Simulation summary

Formula; Symmetry; System; measured; Method; Remark; Result
Ag2Co2Cu3; Cm; -; -; hybrid DFT (HSE06); doubtful; formation energy 0.1 eV/atom
C6H8Cl2N2Pd; P2/c; +2% biaxial strain in the (010) plane; unstrained C6H8Cl2N2Pd (P2/c): volume = 11.60 Å³/atom (296 K, diffraction); r2SCAN+rVV10; -; V/N 12 A^3/atom
Fe2Pd7Pt3; C2/m; +1.8% shear strain between [010] and [100]; -; HSE12s; -; "density of states within about 0.4 eV of the Fermi energy 0.469 states/eV per atom; DOS spin polarization near E_F -51.70 %; maximum atom-resolved spin moment 3.992 μB; strain energy 1.140 meV per atom; shear component of the stress tensor 1.388 GPa"
Ag2BaP2; I4/mmm; -; -; PET-OMat-S (machine-learned potential); -; "Hill-averaged shear modulus G_H 27.54 GPa; Young's modulus (Voigt–Reuss–Hill average) 71.93 GPa; elastic stiffness c11 103.0 GPa; elastic stiffness c12 36.05 GPa; elastic stiffness c13 43.55 GPa; elastic stiffness c33 103.8 GPa"
AgCo4Ir3; Cm; -; -; DFT (r2SCAN); -; net magnetic moment μ 1.1 μB/atom
Cd2GeO4; I4/mmm; -; -; DFT (LDA); -; "absorption edge at α = 10 μm⁻¹ 2.563 eV; power reflection coefficient at 589 nm 19.07 %; 589 nm refractive index 2.519; k (589 nm) 0.261; 193 nm refractive index 2.325; k (193 nm) 0.898"
C4H9Cl2F3O3PSeSb; P21/c; -; -; r2SCAN+D3(BJ)-ATM; -; V/N 14 A^3/atom
KN3; R-3m; -; -; hybrid DFT (HSE06); -; "calculated min. direct gap 5.763 eV; m_h* (harmonic average over directions) 2.152 mₑ"
C3P2Ta5; R-3m; +3% uniaxial strain along [0001], other dimensions held; -; hybrid DFT (HSE06); -; calculated band-gap energy 0.0 eV
Ru2Pt7; P-31m; -; -; DFT (r2SCAN); -; density of states within about 0.2 eV of the Fermi energy 1.389 states/eV per atom
Sn4Se5S; C2/m; -; -; DFT-PBEsol; -; formation energy -0.4 eV/atom
S3SnTa2Te3; Cm; -; -; rev-vdW-DF2; doubtful; density of states within about 0.2 eV of the Fermi energy 0.381 states/eV per atom
Cd2LuO6Sb; C2/m; on the lattice of Ca2LuSbO6; -; PBE0; -; "calculated min. direct gap 3.690 eV; median optical excitation energy 10.61 eV"
Ir7Ni; Fm-3m; -; -; hybrid DFT (HSE06); -; calculated band-gap energy 0.0 eV
MoSbF6; R-3; on the lattice of MoBiF6; -; DFT-PBEsol; -; "maximum atom-resolved spin moment 2.456 μB; median optical excitation energy 7.058 eV"
CuPdV2; P4/mmm; -; -; DFT (r2SCAN); -; "lattice constant a 3.631 Å; c-axis lattice parameter 3.971 Å; ρ_calc 8.622 g cm⁻³; average nearest-neighbor distance 2.567 Å"